Simulation summary

We ran DFT-HSE06 on BaWSe₄ (I4₁/amd, #141) and found that its calculated band gap is 1.68 eV.
When ordered MgSe₀.₅Te₀.₅ (P3m1, #156) (shear strain of +2.25% between the [0001] and [1-100] directions) is calculated with DFT-HSE06, the calculated band gap is 2.63 eV.
When BeCd₃Se₄ (P-43m, #215) is calculated with GW (G0W0@r2SCAN), the calculated band gap is 2.26 eV.
When Ti₂WNi (P4/mmm, #123) is calculated with DFT-r2SCAN, the calculated band gap is 0.00 eV.
We ran PBEsol+D3 on InGaSb2 (P2/m) (on the lattice of InAuSb2) and found that its calculated band gap is 0.00 eV. Experimentally, unstrained Ga0.5In0.5Sb (alloy, F-43m) has a band gap of 0.34 eV.
We ran DFT-r2SCAN on Fr₅CuO₂Po (P4/mmm, #123) and found that its calculated band gap is 0.39 eV.
We ran DFT-PBEsol on RuCu₂Al₃ (P4/mmm, #123) and found that its calculated band gap is 0.00 eV.
When In3RhGa2 (Immm) (on the lattice of Mg3RhGa2) is calculated with DFT-HSE06 (remark: doubtful: it relaxed to a cell whose proportions differ from the given one's by over 8%), the calculated band gap is 0.00 eV.
When Ti2Ta5Hf (I4/mmm) is calculated with DFT-HSE06, the calculated band gap is 0.00 eV.
When Mo₃SnS₇Te (P3m1, #156) (+0.5% [1-100] uniaxial strain) is calculated with HSE06+D3(BJ), the calculated band gap is 0.00 eV.
We ran DFT-HSE06 on trirutile-type MgTa₂O₆ and found that its calculated band gap is 4.46 eV. Experiment gives it an optical gap of 4.28 eV (at an unstated temperature, from the absorption edge in transmission, on a single crystal).
We ran LDA (VWN) on WAl₅ (R32, #155) and found that its calculated band gap is 0.00 eV.